Calculated properties

| Formula | Space group | Case | Theory | Volume [A^3/atom] | expt. |
|---|---|---|---|---|---|
| CdSiN2 | R3m | (0001) in-plane biaxial strain of -1% | PBEsol | 12.0 | - |
| Ba2Zr6BCl17 | I4/m | (110) in-plane biaxial strain of +1.2% | PET-MAD-S 1.6 (machine-learned potential) | 26.5 | unstrained Ba2Zr6BCl17 (I4/m): volume = 25.01 Å³/atom (diffraction) |
| Ru5Rh | Pmm2 | (001) in-plane biaxial strain of -1% | PBE | 13.6 | - |
| Sc3Y2Al3N8 | Cm | (010) in-plane biaxial strain of -2.4% | PBE | 11.3 | - |
| Cd2SSe | R3m | - | PBEsol | 26.5 | - |
| InScO3 | P3m1 | - | MACE-MPA-0 (machine-learned potential) | 12.2 | - |
| rock-salt CsF | Fm-3m | (001) in-plane biaxial strain of +1.5% | PET-MAD-S 1.6 (machine-learned potential) | 27.9 | unstrained CsF (Fm-3m): volume = 27.11 Å³/atom (diffraction) |
| BiAsPI | P3m1 | at 0.5 GPa | PBE+D3 | 27.3 | - |
| Ti2CN | R-3m | (0001) in-plane biaxial strain of +2.25% | LDA | 9.7 | - |
| GeSi3O8 | C2 | (001) in-plane biaxial strain of +1.5% | PBE | 15.7 | - |
| marcasite-type CoSb2 | - | +2% [010] uniaxial strain | PET-MAD-S 1.6 (machine-learned potential) | 20.4 | - |
| Sn2SiGe3 | Cm | +1.5% [010] uniaxial strain | PET-OMAD-S (machine-learned potential) | 26.0 | - |
| HfSnO4 | R-3m | - | PBEsol | 10.8 | - |
| Hf3SnO8 | Amm2 | - | PBEsol | 11.0 | - |
| RuCo2Si6 | P-3m1 | (11-20) in-plane biaxial strain of +2% | r2SCAN | 13.5 | - |
| Nb2C | P-3m1 | at 3 GPa | CHGNet 0.3.0 (machine-learned potential) | 14.1 | - |